| Compound | Space group | Theory | Remark | Net magnetic moment [μB/atom] | lab value |
|---|---|---|---|---|---|
| L21 Ni2MnSn | - | revPBE | - | 1.0 | saturation moment per atom = 1 μB (L2_1 Heusler, 3 K, SQUID M(H) extrapolated from 7 T) |
| bcc Mo | - | r2SCAN+D4 | - | 0.0 | - |
| NiSO4 | Cmcm, orthorhombic | r2SCAN0 | in its own antiferromagnetic order | 0.0 | - |
| BaFeF4 | Cmc21, orthorhombic | PBE | in its own antiferromagnetic order | 0.0 | - |
| CuF | F-43m | optB86b-vdW | - | 0.0 | - |
| Gd4GaSbS9 | Aea2, orthorhombic | r2SCANh | in its own antiferromagnetic order | 0.0 | - |
| TmNi2B2C | I4/mmm | revPBE+D3 | 4f moments left out | 0.0 | - |
| HgCr2Se4 | Fd-3m, cubic | MS2 | - | 0.9 | saturation moment per atom = 0.806 μB (spinel) |
| GaMo4S8 | F-43m, cubic | r2SCAN+rVV10 | - | 0.1 | - |
| Heusler Mn2VAl | - | AM05 | - | 0.5 | saturation moment per atom = 0.5 μB (L2_1 Heusler) |
| A15 Cr3Ga | - | r2SCAN+D4 | in its own antiferromagnetic order | 0.0 | - |
| CrBr3 | R-3, rhombohedral | LAK | - | 0.8 | saturation moment per atom = 0.75 μB |
| theta-Fe4Al13 | C2/m | r2SCAN0 | - | 0.0 | - |
| CeCoIn5 | P4/mmm, tetragonal | PBE0 | in its own antiferromagnetic order | 0.0 | - |
| Pt | Fm-3m, cubic | PBE+D3 | - | 0.0 | - |
| Fe3Si | Fm-3m, cubic | BEEF-vdW | - | 1.3 | saturation moment per atom = 1.15 μB (D0_3, polycrystal, 300 K, MPMS magnetometry) |
| KEuSiS4 | P21, monoclinic | HSE06 | - | 0.9 | - |
| C15 ZrV2 | Fd-3m, cubic | BEEF-vdW | - | 0.0 | - |
| Cs2AgF4 | Cmce, orthorhombic | rVV10 | in its own antiferromagnetic order | 0.0 | saturation moment per atom = 0.1286 μB (saturation magnetization) |
| Cr2GeC MAX phase | P63/mmc, hexagonal | AM05 | - | 0.0 | - |
| haydeeite (Cu3Mg(OH)6Cl2) | - | SCAN | - | 0.2 | - |
| CeRu2Si2 | I4/mmm, tetragonal | revPBE+D3 | in its own antiferromagnetic order | 0.0 | - |
| Y2Fe14B | P42/mnm, tetragonal | r2SCANh | - | 2.1 | saturation moment per atom = 1.74 μB (magnetisation measurement) |
| rhombohedral TiF3 | R-3c, rhombohedral | B3LYP | - | 0.2 | - |